Simulation summary

Formula, Space group, System, Method, Remark, Result, measured
silver aluminum oxide, "Pna2₁, No. 33", -, HSE06, -, calculated band gap Eg 2.39 eV, band gap 2.83 eV
Hg3Te2, P-3m1, (11-22) surface, r²SCAN, perhaps lowered by a distortion, surface energy per unit area 0.13 J/m2, -